First-principles data

When GaAlAsSb in P3m1 is calculated with r2SCAN meta-GGA, the electron effective mass is 0.16 m_e.

When Sc3GaAlN5 in Cm is calculated with DFT (PBE), the electron effective mass is 0.36 m_e.

We ran DFT (PBEsol) on Cs4PdNiAs4 in C2/m and found that its electron effective mass is 0.63 m_e.

When CSiO<sub>4</sub> in Imm2, orthorhombic (at 7.5 GPa) is calculated with mBJ, the electron effective mass is 0.98 m_e.

We ran r2SCAN meta-GGA on ScLuAl<sub>2</sub>O<sub>6</sub> in P-3m1, trigonal (remark: doubtful) and found that its electron effective mass is 0.42 m_e.

When ordered Ga<sub>0.5</sub>Al<sub>0.5</sub>N in Cm, monoclinic (-0.5% uniaxial strain along [010]) is calculated with DFT-LDA, the electron effective mass is 0.26 m_e.

When YScGa<sub>2</sub>O<sub>6</sub> in P2<sub>1</sub>/c, monoclinic is calculated with DFT (PBEsol), the electron effective mass is 0.38 m_e.

When ordered In<sub>0.5</sub>Ga<sub>0.25</sub>Al<sub>0.25</sub>N in P3m1, trigonal (+2.4% uniaxial strain along [0001]) is calculated with GLLB-SC, the electron effective mass is 0.12 m_e.

We ran DFT-LDA on ordered YSc<sub>0.5</sub>In<sub>0.5</sub>N<sub>2</sub> in Cmme, orthorhombic and found that its electron effective mass is 0.28 m_e.

We ran PBE+D3(BJ) on ordered In<sub>0.5</sub>Ga<sub>0.5</sub>AlO<sub>3</sub> in Pm, monoclinic and found that its electron effective mass is 0.40 m_e.

In experiments on unstrained AgCl (Fm-3m), the electron mass is 0.431 m_e (polaron mass, cyclotron resonance). When B1 silver chloride (+1.6% biaxial strain in the (111) plane) is calculated with PBE+D3(BJ), the electron effective mass is 0.27 m_e.

In experiments on CdGa2Se4 (I-4), the electron mass is 0.14 m_e (single crystal, 13 K, analysis of measured exciton spectra). We ran rSCAN on defect chalcopyrite cadmium gallium selenide in I-4, tetragonal and found that its electron effective mass is 0.16 m_e.

Experimentally, AlSb (F-43m) has an electron mass of 0.3 m_e (approximate). We ran revPBE+D3(BJ) on cubic aluminum antimonide (remark: doubtful) and found that its electron effective mass is 0.17 m_e.

We ran r2SCAN meta-GGA on SrTiN<sub>2</sub> in P4/nmm, tetragonal (at 5 GPa) (remark: doubtful) and found that its electron effective mass is 0.27 m_e.

We ran vdW-DF-cx on gamma-magnesium hydride (+2% biaxial strain in the (001) plane, other dimensions held) and found that its electron effective mass is 0.51 m_e.

We ran DFT (PBE) on an ultrathin sheet of BiSbS<sub>3</sub> and found that its electron effective mass is 0.18 m_e.